Q: What does WC give for ZrTaC [P3m1, no. 156] (same cell size and shape as TaVC)?
A: The average DOS within approximately ±0.2 eV of the Fermi level is 0.611 states/eV per atom and the Fermi velocity averaged over the Fermi surface is 3.992 10⁵ m/s.

Q: What does r2SCAN give for W2ZrTiN4 [Cmmm] (at 2 GPa)?
A: The average DOS within approximately ±0.2 eV of the Fermi level is 0.503 states/eV per atom.

Q: What does r²SCAN+rVV10 give for NbTi3Si2Ge2 [Pmmm, no. 47] (at p = 4 GPa)?
A: The average DOS within approximately ±0.2 eV of the Fermi level is 0.527 states/eV per atom.

Q: What does r2SCAN give for V3Nb3As2 [R32, no. 155] (+1.6% axial strain along [11-20] at fixed cross-section) (remark: doubtful)?
A: The average DOS within approximately ±0.2 eV of the Fermi level is 0.502 states/eV per atom.

Q: What does PBE give for Ni [Fm-3m]?
A: The average DOS within approximately ±0.2 eV of the Fermi level is 1.694 states/eV per atom, the Fermi velocity averaged over the Fermi surface is 2.830 10⁵ m/s, the DOS spin polarization near EF is -79.66 % and the maximum spin magnetic moment on a single atom is 0.688 μB.
Measurements on it find an ordered moment of 0.62 μB (for Ni, neutron scattering).

Task: estimate the PBE result for AgIn4 [P-6m2] (remark: doubtful).
Answer: average DOS within approximately ±0.2 eV of the Fermi level 0.341 states/eV per atom

Q: What does PBE give for iron [Fm-3m, no. 225] (remark: doubtful)?
A: The average DOS within approximately ±0.2 eV of the Fermi level is 1.734 states/eV per atom, the Fermi velocity averaged over the Fermi surface is 3.558 10⁵ m/s, the GH is 173.6 GPa, the Young's modulus (Voigt–Reuss–Hill average) is 432.7 GPa, the elastic stiffness constant C11 is 423.6 GPa and the elastic stiffness constant C12 is 214.3 GPa.
In the lab, Fe (Im-3m) shows a shear modulus of 82 GPa (polycrystal, electrolytic). In the lab, Fe (α, Im-3m) shows a Young's modulus of 200 GPa.

Q: What does WC give for ZrMg7 [Fm-3m, no. 225] (remark: doubtful)?
A: The average DOS within approximately ±0.2 eV of the Fermi level is 0.946 states/eV per atom.